Formula & Symmetry & Case & Functional & Result & lab value \\
\hline
La₂O₆PbSn & P4/mmm, tetragonal & - & DFT-r2SCAN & ΔE_f -2.07 eV atom⁻¹ & - \\
CoCu2Al6 & P-3m1 & - & PET-OMat-S (machine-learned potential) & G_Hill 39.82 GPa; aggregate Young's modulus Y (VRH) 105.2 GPa; C11 150.6 GPa; C12 73.72 GPa; C13 69.35 GPa; C33 154.4 GPa & - \\
CoMnNiPt & Pmmm, orthorhombic & -2.25% biaxial strain in the (100) plane & DFT-PBEsol & maximum distance from Pt to its first-shell neighbors 2.568 angstrom; (100) out-of-plane strain 2.250 % & - \\
ordered GaTe₀.₂₅Se₀.₂₅S₀.₅ & Pm, monoclinic & - & DFT (LDA) & S-wave velocity of the polycrystalline material 1.505 km/s; θ_D^el 172.8 K & - \\
AuNi₂Sn & Cmcm, orthorhombic & -2.4% biaxial strain in the (001) plane & DFT-PBEsol & DOS near E_F (about ±0.2 eV) 0.520 states/eV per atom; half-trace of the in-plane stress tensor (compression negative) -6.519 GPa & - \\
plumbous oxide & - & 2D slab, +3% uniaxial strain in its plane, at right angles to a shortest lattice vector & DFT-PBE & ionization potential (IP) 4.52 eV & - \\
ordered Zr₀.₂₅Ti₀.₇₅O₂ & C222, orthorhombic & +2.4% biaxial strain in the (010) plane, other dimensions held & DFT-r2SCAN & calculated minimum direct band gap 2.511 eV & - \\
delta′-Al₃Li & - & +6.75% shear strain between [001] and [110] & CHGNet 0.3.0 (machine-learned potential) & strain energy per atom 5.451 meV atom⁻¹; shear stress component 1.471 GPa & - \\
CuGaIn₄S₈ & F4̄3m, cubic & -2% biaxial strain in the (111) plane & DFT-PBE & DOS near E_F (about ±0.4 eV) 0.074 states/eV per atom; strain energy per atom 8.158 meV atom⁻¹; half-trace of the in-plane stress tensor (compression negative) -2.872 GPa & - \\
rhombohedral barium metatitanate & R3m, rhombohedral & +2% uniaxial strain along [0001] & PET-OMat-S (machine-learned potential) & atomic volume 13.8 Å³ per atom & unstrained BaTiO3 (R3m): volume = 12.84 Å³/atom (diffraction) \\
LuNaSe₂ & R3̄m, rhombohedral & - & PET-MAD-S 1.6 (machine-learned potential) & softest optical mode frequency at q = 0 (negative if unstable) 112.9 cm⁻¹ & - \\
Cd2SnS3 & P-3m1 & - & DFT-r2SCAN & atomic volume 21.7 Å³ per atom & - \\
ordered Mg₀.₅Cd₀.₂₅Zn₀.₂₅Se & R3̄m, rhombohedral & - & MACE-MPA-0 (machine-learned potential) & bulk modulus B 63 GPa & - \\
α-nickel sulphide & P6₃/mmc, hexagonal & +1.2% biaxial strain in the (0001) plane & DFT-r2SCAN & DOS near E_F (about ±0.2 eV) 0.648 states/eV per atom; average Fermi velocity 3.451 10⁵ m/s; strain energy per atom 2.811 meV atom⁻¹; half-trace of the in-plane stress tensor (compression negative) 2.815 GPa & - \\
HfMoN₂ & P3̄m1, trigonal & +2.25% uniaxial strain along [1-100] & SCAN & DOS near E_F (about ±0.2 eV) 0.336 states/eV per atom & - \\
CoCuW₂ & P4/mmm, tetragonal & - & DFT-PBEsol & ΔE_f 0.21 eV atom⁻¹ & - \\